Simulation summary

In experiments on VCl2 (P-3m1), the bulk modulus is 22.5 GPa. 1T-VCl$_{2}$ was studied in DFT (LDA) (remark: not the ground state), where its incompressibility equals 37 GPa. In the lab, unstrained PbTiO3 (tetragonal perovskite, P4mm) shows a bulk modulus of 85.7 GPa (X-ray diffraction). the lead titanium oxide PbTiO$_{3}$ [Pm$\bar{3}$m] (on the lattice of PbZrO3) was studied in DFT-PBE, where its incompressibility equals 80 GPa. In experiments on GaP (F-43m), the bulk modulus is 88.7 GPa. the gallium phosphide GaP was studied in DFT-PBEsol, where its incompressibility equals 85 GPa. the tin silicide SnSi$_{2}$ [Imma] was studied in GFN1-xTB (tight binding), where its incompressibility equals 79 GPa. MgTiGeO5 [Amm2] was studied in DFT-PBEsol, where its incompressibility equals 170 GPa. half-Heusler LuPtBi [F$\bar{4}$3m] was studied in DFT-PBE, where its incompressibility equals 92 GPa. In the lab, unstrained CaSiO3 (perovskite, Pm-3m) shows a bulk modulus of 232 GPa (X-ray diffraction compression). Within revPBE, CaSiO$_{3}$ [Pm$\bar{3}$m] (on the lattice of PbSiO3) is found to have an incompressibility of 117 GPa. Within rVV10, the magnesium iodide MgI$_{2}$ [P4$_{2}$/nmc] is found to have an incompressibility of 15 GPa. ordered W$_{0.75}$Mo$_{0.25}$O$_{3}$ [P4/mmm] was studied in PET-MAD-S 1.6 (machine-learned potential), where its incompressibility equals 218 GPa. the cadmium tin aluminum oxide CdSnAl$_{4}$O$_{8}$ [F$\bar{4}$3m] was studied in SevenNet-l3i5 (machine-learned potential), where its incompressibility equals 166 GPa. Within PET-OMat-S (machine-learned potential), PtAgCu3 [Cm] is found to have an incompressibility of 144 GPa. Within DFT-PBEsol, ordered Sn$_{0.1}$Ge$_{0.8}$Si$_{0.1}$ [Cm] is found to have an incompressibility of 64 GPa. In the lab, TaC (Fm-3m) shows a bulk modulus of 330 GPa. rock-salt TaC was studied in DFT-PBEsol, where its incompressibility equals 347 GPa. the hafnium selenide HfSe$_{2}$ [P$\bar{3}$m1] (on the lattice of HfS2) was studied in PBE+D3(BJ), where its incompressibility equals 70 GPa. Within RPBE, cubic perovskite RbPbI$_{3}$ is found to have an incompressibility of 13 GPa. the rubidium aluminum oxide RbAlO$_{2}$ [Fd$\bar{3}$m] (on the lattice of CsAlO2) was studied in PET-OMat-S (machine-learned potential), where its incompressibility equals 78 GPa. Within SevenNet-l3i5 (machine-learned potential), the magnesium cadmium mercury sulfide MgCd$_{2}$Hg$_{3}$S$_{6}$ [P3m1] is found to have an incompressibility of 50 GPa. NbMoN2 [P-6m2] was studied in PET-OMat-S (machine-learned potential), where its incompressibility equals 303 GPa. NbZrCN [P4/mmm] was studied in DFT-r2SCAN, where its incompressibility equals 282 GPa. As measured, unstrained HgS (cinnabar, P3121) has a bulk modulus of 19.4 GPa (powder, compressibility data). Within PET-OMat-S+D3(BJ) (machine-learned potential), β-HgS [F$\bar{4}$3m] (on the lattice of CdS) is found to have an incompressibility of 60 GPa. the tantalum titanium nitride Ta$_{2}$TiN$_{3}$ [P$\bar{6}$] was studied in PET-OMat-S (machine-learned potential), where its incompressibility equals 261 GPa. K5NBr2 [P4/mmm] was studied in SevenNet-0 (machine-learned potential), where its incompressibility equals 6 GPa. Experiment gives CdSe (Fm-3m) a bulk modulus of 74 GPa (6-coordinate, high-pressure phase). Within r2SCAN+rVV10, CdSe [Fm-3m] is found to have an incompressibility of 74 GPa. Within MACE-MPA-0 (machine-learned potential), the indium scandium aluminum nitride InSc$_{2}$AlN$_{4}$ [P$\bar{4}$m2] is found to have an incompressibility of 138 GPa. the hafnium titanium nitride HfTi$_{5}$N$_{6}$ [P2/m] was studied in GFN1-xTB (tight binding), where its incompressibility equals 224 GPa. ordered Nb$_{0.5}$Ta$_{0.5}$C [P4/mmm] was studied in DFT-PBEsol, where its incompressibility equals 334 GPa. Within DFT-PBE, In$_{3}$AlP$_{2}$As$_{2}$ [R3m] is found to have an incompressibility of 58 GPa. Within PET-MAD-S 1.6 (machine-learned potential), the Ti-W-Ru compound TiWRu$_{2}$ [P4/mmm] is found to have an incompressibility of 214 GPa. As measured, NbN (Fm-3m) has a bulk modulus of 319 GPa (on a polycrystal). NbN [Fm-3m] was studied in vdW-DF-cx, where its incompressibility equals 331 GPa. ZrSn3S8 [R-3m] was studied in PET-OMAD-S+D3(BJ) (machine-learned potential), where its incompressibility equals 45 GPa. ordered Ge$_{0.2}$Si$_{0.8}$C [I$\bar{4}$m2] was studied in PET-MAD-S 1.6+D3(BJ) (machine-learned potential), where its incompressibility equals 206 GPa. Hf2Zr2C3N [R-3m] was studied in PET-OMat-S (machine-learned potential), where its incompressibility equals 230 GPa.